At the SCAN level, strontium nitrate (Sr(NO3)2) in Pa-3 shows a bulk modulus B0 of 40 GPa. In the lab, Sr(NO3)2 (Pa-3) shows a bulk modulus of 33.7 GPa (at 293 K).
According to HSEsol, half-Heusler BiPdLa has a bulk modulus B0 of 84 GPa.
At the revPBE+D3 level, cubic potassium niobate shows a bulk modulus B0 of 178 GPa. When KNbO3 (Amm2) is measured, the bulk modulus is 142 GPa (high-pressure X-ray diffraction).
At the PBE+D3 level, chalcopyrite copper aluminum disulfide shows a bulk modulus B0 of 89 GPa. In experiments on it, the bulk modulus is 94 GPa (chalcopyrite).